DFT results

crystal, symmetry, system, lab value, functional, remark, result
α-V2O5, Pmmn, under biaxial strain of +1.5% in the (100) plane, "unstrained V2O5 (Pmmn): smallest direct gap 2.3 eV (powder, diffuse reflectance)", LDA, doubtful: it relaxed to a cell whose proportions differ from the given one's by over 8%, calculated smallest direct gap 1.913 eV
CoNiSi2, Pmn21, under biaxial strain of +2% in the (001) plane, -, GGA-PBE, -, density of states within about 0.2 eV of the Fermi level 0.332 states/eV per atom
AlNbTe4, I222, [010]–[001] shear strain: +6.75%, -, rev-vdW-DF2, -, calculated smallest direct gap 0.591 eV
ordered W0.5Mo0.5Te2, P-6m2, -, -, r2SCAN+rVV10, without LO-TO splitting, highest zone-center phonon 292 cm⁻¹
Al6P5As, P3m1, -, -, PW91, doubtful: it includes the strain energy of another functional's geometry, formation energy -0.65 eV per atom
CrMn2Ni3P3, Amm2, -, -, PET-OMat-S (machine-learned potential), -, lowest optical phonon at the zone centre (negative if imaginary) 148.0 cm⁻¹
TaP, P-6m2, under biaxial strain of -2.25% in the (11-20) plane, -, PET-OMat-S (machine-learned potential), -, volume 15.6 Å³ per atom
SrNbO3, Imma, -, SrNbO3 (Pnma): volume 13.07 Å³/atom (diffraction), GGA-PBEsol, -, volume 12.9 Å³ per atom
Fe3CoMnNi, P4mm, [001]–[110] shear strain: +1.2%, -, PET-OMat-S (machine-learned potential), -, energy relative to the unstrained cell 3.555 meV/atom; shear stress 1.829 GPa
TiAl3-type NbGa3, -, -, -, r²SCAN, -, density of states within about 0.2 eV of the Fermi level 0.138 states/eV per atom
Sc5AlN6, C2/m, uniaxial strain ∥ [100]: +0.75%, -, PET-OMAD-S+D3(BJ) (machine-learned potential), -, "energy relative to the unstrained cell 0.720 meV/atom; uniaxial stress, positive in tension 2.990 GPa"
wurtzite GaP, -, -, "GaP (cubic, F-43m): bulk modulus 89 GPa", GGA-PBE, -, bulk modulus 76 GPa
Hf2ZrTiO8, C222, under biaxial strain of +3.6% in the (001) plane, -, PBE+SOC, doubtful, electron effective mass 1.06 electron masses
BaSrHf2O6, P4/mmm, -, -, GGA-PBEsol, -, volume 14.2 Å³ per atom
chernovite-(Y) (YAsO4), -, uniaxial strain ∥ [100]: -0.8%, -, PBE0@PBE, -, calculated smallest direct gap 6.420 eV
Ba3HfTi2O9, Pmm2, uniaxial strain ∥ [010]: +0.8%, -, GGA-PBE, -, electron effective mass 0.82 electron masses